Computed values

α-Ti, (10-11) surface plane, 6.6 Å film; HISS; calculated bandgap 0.00 eV [experiment: bulk Ti (P63/mmc): band gap 0 eV (a metal, no gap)]
AgCuIn2Te4 [I-42m]; HSE06; calculated bandgap 0.68 eV
KTaO3 [Amm2]; HSEsol; calculated bandgap 3.41 eV [experiment: KTaO3 (cubic perovskite, Pm-3m): band gap 3.57 eV (electroreflectance)]
ZrPd5Zn4 [P4/mmm], (101) surface plane, 11.8 Å film; r²SCAN; calculated bandgap 0.00 eV
PbSn2S2Se [Cmc21], (110) surface plane, 5.7 Å film; LDA; calculated bandgap 1.56 eV
MgVRu2 [P4/mmm], (110) surface plane, 4.2 Å film; HSE06; calculated bandgap 0.00 eV
SrMoNiP2 [I-4m2]; HSE06; calculated bandgap 0.00 eV
V8Pd [I4/mmm]; HSE06; calculated bandgap 0.00 eV